First-principles data

Within PET-OMAD-S (machine-learned potential), CsBaAs (P4/nmm) is found to have a lowest optical phonon at the zone centre (negative if imaginary) of 17.25 cm⁻¹.
Sc4HfTiIn6 (I4/mmm) was studied in r2SCAN meta-GGA, where its volume equals 21.6 Å³ per atom.
Within HSE06 hybrid DFT, GeBi4Te7 (P-3m1) (uniaxially strained by -2.4% along [11-20]) is found to have a computed band gap of 0.93 eV. Measurements on unstrained GeBi4Te7 (P-3m1) find a band gap of 0.21 eV (powder, temperature dependence of resistivity in the intrinsic region).
Within MACE-MPA-0 (machine-learned potential), SrCdO2 (strontium cadmium oxide) (P3121) (remark: without LO-TO splitting) is found to have a top optical phonon of 484 cm⁻¹.
Within HSE06 hybrid DFT, BeZn4Se5 (beryllium zinc selenide) (I-4m2) is found to have a computed smallest direct gap of 2.779 eV.
Tl2ThSnS4 (thallium thorium tin sulfide) (P2/m) was studied in DFT (PBEsol), where its lowest optical phonon at the zone centre (negative if imaginary) equals 29.56 cm⁻¹.
Within M06, Ba2ScO3Cl (P4/nmm) is found to have a computed band gap of 5.58 eV.
Pd5Pt intermetallic (P4/mmm) was studied in MACE-MPA-0 (machine-learned potential), where its energy of formation equals -0.01 eV per atom.